Computed values

LiScO2 [I41/amd]
functional: PET-OMat-S (machine-learned potential)
volume: 10.4 Å³/atom

tetragonal zirconium titanate [I41/amd]
functional: GGA-PBEsol
volume: 12.2 Å³/atom

rhombohedral hafnium niobium silicide (HfNbSi2) [R-3m]
functional: GGA-PBE
volume: 18.1 Å³/atom

cubic gallium phosphide, under 1.5 GPa
functional: GFN1-xTB (tight binding)
volume: 22.1 Å³/atom
experimental value: GaP (F-43m) at ambient pressure: volume 20.24 Å³/atom (diffraction)

CaF2-type cobalt disilicide, uniaxial strain ∥ [001]: -3%
functional: GGA-PBEsol
volume: 12.4 Å³/atom
experimental value: unstrained CoSi2 (Fm-3m): volume 12.87 Å³/atom (diffraction)

cubic cesium lithium bismuth chloride (Cs2LiBiCl6) [Fm-3m]
functional: r²SCAN
volume: 29.7 Å³/atom

cristobalite-type boron arsenate, under 6 GPa
functional: GGA-PBEsol
volume: 10.5 Å³/atom
experimental value: BAsO4 (I-4) at ambient pressure: volume 11.26 Å³/atom (diffraction)

CdCl2 [R-3m]
functional: PET-MAD-S 1.6+D3(BJ) (machine-learned potential)
volume: 24.7 Å³/atom
experimental value: volume 24.94 Å³/atom (diffraction)

tetragonal intermetallic MoRhAl2 [P4/mmm]
functional: MACE-MPA-0 (machine-learned potential)
volume: 14.0 Å³/atom

tetragonal HgZn2SSe2 [I-4m2]
functional: PET-OMAD-S (machine-learned potential)
volume: 23.2 Å³/atom

c-boron arsenide
functional: LDA
volume: 13.4 Å³/atom
experimental value: volume 13.63 Å³/atom (diffraction)

trigonal Ga4As3Sb [P3m1]
functional: PET-OMAD-S (machine-learned potential)
volume: 24.1 Å³/atom

D022 titanium trialuminide
functional: rVV10
volume: 15.9 Å³/atom

alpha-GeTe [R3m], +1.2% biaxial strain in the (0001) plane
functional: GGA-PBE
volume: 28.2 Å³/atom
experimental value: unstrained GeTe (Fm-3m): volume 27.27 Å³/atom (diffraction)

magnesite (magnesium carbonate)
functional: PBE+D4
volume: 9.6 Å³/atom
experimental value: volume 9.32 Å³/atom (diffraction)

cubic cesium rubidium iodide (Cs3RbI4) [Pm-3m]
functional: LDA
volume: 50.4 Å³/atom